{"formula": "tetragonal InScY₂N₄", "sg": "P4/mmm, tetragonal", "case": "+3% biaxial strain in the (001) plane, other dimensions held", "xc": "r2SCAN", "energy relative to the unstrained cell [meV/atom]": 28.78, "mean in-plane stress, positive in tension [GPa]": 10.46}
{"formula": "tetragonal AlCu₂Rh", "sg": "P4mm, tetragonal", "xc": "PBEsol", "lowest optical phonon at the zone centre (negative if imaginary) [cm⁻¹]": 150.6, "resistivity from phonons at 300 K (in the basal plane) [μΩ cm]": 8.803, "resistivity from phonons at 300 K (along c) [μΩ cm]": 20.63, "electron-phonon coupling constant λ": 0.236, "electrons' mean free path at 300 K [nm]": 13.76}
{"formula": "KHBr2", "sg": "R-3m", "case": "on the lattice of KHCl2", "xc": "r2SCAN", "lowest optical phonon at the zone centre (negative if imaginary) [cm⁻¹]": 77.09, "mean electronic relative permittivity": 2.494, "long-wavelength refractive index (mean over directions)": 1.579, "birefringence (extraordinary less ordinary index)": 0.262}
{"formula": "LaNiO2", "sg": "P4/mmm", "case": "-1% biaxial strain in the (100) plane", "xc": "r2SCAN", "remark": "doubtful; without LO-TO splitting", "top optical phonon [cm-1]": 578}
{"formula": "cubic ZnCoSb", "sg": "F-43m, cubic", "xc": "MS1", "density of states within about 0.2 eV of the Fermi level [states/eV per atom]": 0.660, "mean Fermi velocity [10⁵ m/s]": 5.966}
{"formula": "tetragonal PbZr₂HfO₈", "sg": "I-42m, tetragonal", "case": "at 7.5 GPa", "xc": "HSE06", "computed band gap [eV]": 3.69}
{"formula": "hexagonal Li₂Sr", "sg": "P6/mmm, hexagonal", "xc": "LDA", "density of states within about 0.2 eV of the Fermi level [states/eV per atom]": 0.622, "mean Fermi velocity [10⁵ m/s]": 5.700}
{"formula": "cubic InAgAuMg", "sg": "F-43m, cubic", "xc": "SCAN", "volume [Å³/atom]": 18.2}
{"formula": "tetragonal CoNb₂", "sg": "I4/mmm, tetragonal", "xc": "PBEsol", "lowest optical phonon at the zone centre (negative if imaginary) [cm⁻¹]": 143.9}
{"formula": "orthorhombic ZnCu₂La₂", "sg": "Immm, orthorhombic", "xc": "PBEsol", "volume [Å³/atom]": 20.9}
{"formula": "orthorhombic AlGa₂InP₃N", "sg": "Pmm2, orthorhombic", "xc": "r2SCAN", "mean distance from P to its 4 nearest neighbours [Å]": 2.399}
{"formula": "rhombohedral SnAg₂GeBr₆", "sg": "R3, rhombohedral", "case": "-4.5% uniaxial strain along [0001], other dimensions held", "xc": "PBEsol", "computed smallest direct gap [eV]": 1.865}
{"formula": "tetragonal Cs₂GeClBr₅", "sg": "I4mm, tetragonal", "xc": "r2SCAN", "volume [Å³/atom]": 34.6}
{"formula": "tetragonal BaAgOH", "sg": "P4/nmm, tetragonal", "xc": "SevenNet-l3i5 (machine-learned potential)", "remark": "doubtful: it relaxed to a cell whose proportions differ from the given one's by over 8%", "lowest optical phonon at the zone centre (negative if imaginary) [cm⁻¹]": -269.8}
{"formula": "orthorhombic Bi₄YLa₃", "sg": "Cmmm, orthorhombic", "xc": "PET-OMat-S (machine-learned potential)", "lowest optical phonon at the zone centre (negative if imaginary) [cm⁻¹]": 43.23}
{"formula": "orthorhombic NbTaGe", "sg": "Fmmm, orthorhombic", "case": "-1% uniaxial strain along [001]", "xc": "r2SCAN", "remark": "without LO-TO splitting", "top optical phonon [cm-1]": 308}
{"formula": "orthorhombic ordered Cd₀.₂₅Mg₀.₇₅Te", "sg": "Pmm2, orthorhombic", "xc": "r2SCAN", "computed band gap [eV]": 2.46, "expt.": "Cd0.25Mg0.75Te (alloy, F-43m): band gap = 2.8 eV (film)"}
{"formula": "trigonal Sr₂SeH₂", "sg": "P-3m1, trigonal", "xc": "optB88-vdW", "lowest optical phonon at the zone centre (negative if imaginary) [cm⁻¹]": 97.34}
{"formula": "Cu2CdSnSe3S", "sg": "Cm", "xc": "PBEsol", "bulk modulus [GPa]": 65}
{"formula": "Ga2AlN3", "sg": "I-4m2", "case": "at 2.5 GPa", "xc": "r2SCAN", "computed band gap [eV]": 2.99, "expt.": "Ga2AlN3 (alloy, P63mc): band gap = 4.09 eV (film, photoluminescence peak)"}
{"formula": "monoclinic AlInTe₃", "sg": "Cc, monoclinic", "xc": "r2SCAN", "remark": "without LO-TO splitting", "top optical phonon [cm-1]": 345}
{"formula": "FrRuCl4F2", "sg": "P-1", "xc": "LDA", "remark": "not the ground state; doubtful: it includes the strain energy of another functional's geometry", "energy of formation [eV/atom]": -1.42}
{"formula": "Hf2PdH2", "sg": "I4/mmm", "xc": "LDA", "energy of formation [eV/atom]": -0.67}
{"formula": "MgCdZn2Se2S2", "sg": "C2", "case": "-1.5% biaxial strain in the (001) plane", "xc": "r2SCAN", "lowest optical phonon at the zone centre (negative if imaginary) [cm⁻¹]": 65.95}
{"formula": "orthorhombic ordered HgSe₀.₅Te₀.₅", "sg": "Pmn2₁, orthorhombic", "case": "on the lattice of Cd2SeTe", "xc": "HSE06", "computed band gap [eV]": 0.00}
{"formula": "cubic GeTe", "xc": "PBEsol", "highest zone-centre vibration of the computed cell [cm⁻¹]": 88.43}
{"formula": "ZrTiSe3Te", "sg": "P3m1", "xc": "HSE06", "remark": "doubtful: it includes the strain energy of another functional's geometry", "energy of formation [eV/atom]": -1.30}
{"formula": "tetragonal AlGa₂Sb₃", "sg": "I-4m2, tetragonal", "xc": "PBEsol+D3", "computed band gap [eV]": 0.38}
{"formula": "cubic MgCoRuTa", "sg": "F-43m, cubic", "xc": "PET-OMat-S (machine-learned potential)", "volume [Å³/atom]": 14.5}
{"formula": "tetragonal SnHgAu₂Te₄", "sg": "I-42m, tetragonal", "xc": "r2SCAN+SOC", "energy of formation [eV/atom]": -0.12}
{"formula": "orthorhombic PdNi₂S₄", "sg": "Cmmm, orthorhombic", "case": "at 6 GPa", "xc": "PBEsol", "density of states within about 0.2 eV of the Fermi level [states/eV per atom]": 0.574}
{"formula": "NaAsSe2", "sg": "R3m", "xc": "PBEsol", "hole mass (harmonic mean over directions) [m_e]": 0.674, "shear modulus (Hill average) [GPa]": 23.00, "Young's modulus (Hill average) [GPa]": 58.93, "elastic constant C11 [GPa]": 88.62, "elastic constant C12 [GPa]": 28.31}